Calculated properties

Q: What does rigid-ion Morse (force field) give for Ba2SnTiO6 (Fm-3m) (-1% uniaxial strain along [110])?
A: The mean atomic volume is 13.3 Å³ per atom.

Task: estimate the MACE-MPA-0 (machine-learned potential) result for Zr3Ti2O10 (C2/m).
Answer: mean atomic volume 11.0 Å³ per atom

Q: What does DFT (PBEsol) give for Ba2TaSnO6 (P4/mmm) (+2.4% biaxial strain in the (001) plane)?
A: The mean atomic volume is 15.0 Å³ per atom.

Task: estimate the DFT (PBE) result for SnGeO4 (Pmn21) (-1% biaxial strain in the (010) plane).
Answer: mean atomic volume 11.1 Å³ per atom

Q: What does DFT (PBEsol) give for CdZnSSe (Pmm2)?
A: The mean atomic volume is 23.5 Å³ per atom.

Q: What does DFT (PBE) give for Ba2HfO4 (#139)?
A: The mean atomic volume is 17.1 Å³ per atom.

Task: estimate the vdW-DF-cx result for ThB12 (#225) (pressure: 5 GPa).
Answer: mean atomic volume 8.3 Å³ per atom

Task: estimate the DFT (PBEsol) result for Ni (#194) (spin polarization neglected).
Answer: mean atomic volume 10.3 Å³ per atom
Experiment gives Ni (Fm-3m) a volume of 10.94 Å³/atom (293 K, diffraction).

Q: What does PET-OMAD-S+D3(BJ) (machine-learned potential) give for In4Se3S (#156)?
A: The mean atomic volume is 26.8 Å³ per atom.

Q: What does DFT (PBEsol) give for GaAlAsSb (#24)?
A: The mean atomic volume is 25.7 Å³ per atom.

Q: What does PET-OMat-S (machine-learned potential) give for Ga2AlN3 (#44) (-1% axial strain in the [010] direction)?
A: The mean atomic volume is 11.3 Å³ per atom.

Q: What does DFT (PBE) give for WNb (#221)?
A: The mean atomic volume is 16.9 Å³ per atom.

Task: estimate the PET-OMAD-S (machine-learned potential) result for ZrVTa2Ti2C6 (#156) (ε_biax = -3% in the (0001) plane).
Answer: mean atomic volume 10.1 Å³ per atom

Q: What does DFT (PBEsol) give for Ge3Sb4 (P31c)?
A: The mean atomic volume is 30.3 Å³ per atom.

Task: estimate the PW91+U result for SrFeCO2 (#123).
Answer: mean atomic volume 12.4 Å³ per atom

Q: What does SevenNet-l3i5 (machine-learned potential) give for NbMoCN (#31)?
A: The mean atomic volume is 10.8 Å³ per atom.